formula  symmetry  method  B_0 [GPa]  lab value
ordered Hg0.5Zn0.5S  R3m  r2SCAN+rVV10  69  -
Au2 Ca1 O4  I41/a  r²SCAN  114  -
Fe1 Mn2 Pb3  Cmmm  r²SCAN  55  -
Bi1 Sn2 Sr5  I4/mcm  GGA-PBEsol  29  -
Ge1 Mo7 S16  Cm  r2SCAN+D4  52  -
ScCu2Zn  P63/mmc  r²SCAN  110  -
Cu1 F5 Rb1  P4/mmm  r²SCAN  33  -
Hg1 In4 Se1 Te2  P2/m  r2SCAN+rVV10  46  -
Ga1 Mo1 O4  I41md  r2SCAN+U+rVV10  228  -
CaMn2Bi2  P-3m1  r²SCAN  42  bulk modulus = 38.6 GPa (trigonal La2O3-type, single crystal, 296 K, single-crystal XRD compression curve)
Ag3VO4  C2/c  r²SCAN  71  -
As1 S2 Tm3  Immm  r²SCAN  101  -
SrGaAlS4  P4/nbm  r²SCAN  39  -
O4 Th1 Ti1  I41/a  r2SCAN+rVV10  178  -
C3 Hf2 Nb2  C2/m  GGA-PBEsol  221  -
Al1 Tc2 Zr3  P-3m1  r²SCAN  158  -
Co2ZnGe2  P-3m1  r²SCAN  161  -
Nb7 O32 Si8 V1  Cm  r²SCAN  218  -
In2 Sn1 Te1  I-42d  r2SCAN+rVV10  39  -
Sc4 Si1 Te3  R-3m  r2SCAN+rVV10  70  -
Mg7 Sn4 Sr3  C2/m  r2SCAN+rVV10  41  -
Ca2 Rh3 Si5  C2/c  r²SCAN  135  -
Cs4 I5 In1  R-3m  r2SCAN+rVV10  16  -
Cu4 Si2 U1  Pnnm  r²SCAN  125  -
Pu6HfO12  R-3  r²SCAN  162  -
La2 O5 Sn1  Pnma  r²SCAN  143  -
Ag2 Ba3 S4  C2/m  r²SCAN  48  -
Si3Te2Se  P-3m1  r2SCAN+rVV10  59  -
Ir3Ge7-type trimolybdenum heptaantimonide  -  r²SCAN  116  bulk modulus = 112 GPa (cubic, single crystal, 300 K, inelastic x-ray scattering group velocities)
Ba4O3(OH)2  P-3m1  r²SCAN  43  -
Ag3 La1 Sn2  C2/m  r2SCAN+rVV10  75  -
Ag1 Te3  Im-3m  r2SCAN+rVV10  60  -